DFT results

1. AlInSb2 (F-43m): DFT (LDA) mean atomic volume 31 Å3/atom
2. WMo6C7 (P-6m2), ε_biax = -0.8% in the (11-20) plane: DFT (r2SCAN) mean atomic volume 10 Å3/atom
3. Hf6TaC4N3 (R3m): DFT (r2SCAN) mean atomic volume 12 Å3/atom
4. Ag2CuClBr2 (P3m1): RPBE+D3 mean atomic volume 22 Å3/atom
5. CdSn3S4 (R-3m), -1.5% uniaxial deformation along [0001]: DFT (PBE) mean atomic volume 24 Å3/atom
6. TaW2 (Fmmm), +2.4% biaxial strain in the (001) plane: MACE-MPA-0 (machine-learned potential) mean atomic volume 17 Å3/atom
7. K4ZnCSe (R3m), -3% biaxial strain in the (0001) plane: DFT (LDA) mean atomic volume 27 Å3/atom
8. Zr3TiN4 (Pm-3m): DFT (PBEsol) mean atomic volume 11 Å3/atom
9. Cu (copper) (Fm-3m): optB86b-vdW mean atomic volume 12 Å3/atom; vs observed: volume = 11.81 Å³/atom (diffraction)
10. MoSSe (P6_3mc): optB88-vdW mean atomic volume 20 Å3/atom
11. CdMnTe2 (Cm), ε_biax = +1.5% in the (001) plane: DFT (PBE) mean atomic volume 35 Å3/atom
12. B2 TiRh: DFT (PBEsol) mean atomic volume 14 Å3/atom; vs observed: TiRh (P4/mmm): volume = 14.60 Å³/atom (diffraction)